Simulation summary

crystal & space group & system & method & remark & result & measured \\
\hline
(010) Al$_{3}$CoTi$_{4}$ surface & Cm & 4.5 Å slab & PBEsol & - & density of electronic states g(E) within roughly 0.2 eV on either side of the Fermi level 1.074 states/eV per atom; spin polarisation in the vicinity of the Fermi level -1.97 %; max. atomic spin moment m$_{s}$ 0.636 μ_B & - \\
K3ZnH5 & I4/mcm & - & PET-OMAD-S (machine-learned potential) & - & volume 17 A^3/atom & volume 17.83 Å³/atom (diffraction) \\
AlGaMgO$_{4}$ & C2/m & neutral aluminum on the gallium site (Al$_{\mathrm{Ga}}$), calculated in a cell of 42 atoms & r2SCAN & - & average outward movement of the atoms coordinating the defect site -0.053 angstrom; maximum atomic displacement in the host lattice 0.072 angstrom & - \\
(010) AlYN$_{2}$ surface & Pna2$_{1}$ & 10.5 Å slab & r2SCAN & - & electron affinity χ 1.5 eV & - \\
Ga$_{4}$Mn$_{3}$YO$_{12}$ & Im$\bar{3}$ & - & HSE06 & not the ground state & G$_{Hill}$ 110.7 GPa; Young's modulus (Voigt–Reuss–Hill average) 284.7 GPa; stiffness matrix element C11 355.9 GPa; stiffness matrix element C12 154.0 GPa; stiffness matrix element C44 117.8 GPa; max. atomic spin moment m$_{s}$ 3.518 μ_B & - \\
(100) InPtMg$_{2}$Sr surface & I4mm & 13.1 Å slab & PET-OMAD-S (machine-learned potential) & - & specific surface energy 0.8 J/m^2 & - \\
AlLa$_{2}$SrO & P4/mmm & neutral vacancy on the oxygen sublattice (V$_{\mathrm{O}}$), calculated in a cell of 30 atoms & r2SCAN+D3(BJ)-ATM & - & density of electronic states g(E) within roughly 0.4 eV on either side of the Fermi level 0.584 states/eV per atom & - \\
Ba2Sr7 & P-3m1 & - & WC & doubtful: it includes the strain energy of another functional's geometry & formation enthalpy 0.0 eV atom⁻¹ & - \\